Simulation summary

compound & space group & case & theory & remark & volume per atom [Å3/atom] & observed \\
\hline
ordered MgSn$_{0.75}$Ge$_{0.25}$Sb$_2$ & P1 & - & PET-MAD-S 1.6 (machine-learned potential) & - & 33.9 & - \\
GeH3F & P21/c & - & rVV10 & - & 12.5 & - \\
ordered In$_{0.4}$Ga$_{0.6}$As & Imm2 & +3% biaxial strain in the (001) plane & LAK & - & 27.1 & - \\
Zr$_2$TiV$_6$Mn$_3$ & Immm & -0.5% uniaxial strain along [001] & DFT (r2SCAN) & - & 14.2 & - \\
magnesium germanium arsenide & I$\bar{4}$2d & at 1 GPa & WC & - & 24.8 & - \\
cesium tetrafluoromanganate(II) & I4/mmm & - & DFT (r2SCAN) & not the ground state & 19.7 & - \\
Sr$_2$Ag$_2$SeTeF$_2$ & Cmm2 & - & hybrid DFT (HSE06) & - & 21.7 & - \\
Al$_4$NP$_2$As & Pm & - & GFN1-xTB (tight binding) & - & 19.0 & - \\
In$_2$Al$_4$N$_5$As & P3m1 & - & DFT (r2SCAN) & - & 13.7 & - \\
zinc indium selenide & P$\bar{4}$2m & - & B3LYP & - & 29.2 & ZnIn2Se4 (I-4): volume 26.60 Å³/atom (diffraction) \\
TiRh$_2$Al$_5$ & Cm & -0.8% uniaxial strain along [001] & r2SCAN+D3(BJ) & - & 14.5 & - \\
CuInTe2 & I-42d & -2% biaxial strain in the (001) plane & hybrid DFT (HSE06) & - & 30.0 & unstrained CuInTe2 (I-42d): volume 29.33 Å³/atom (diffraction) \\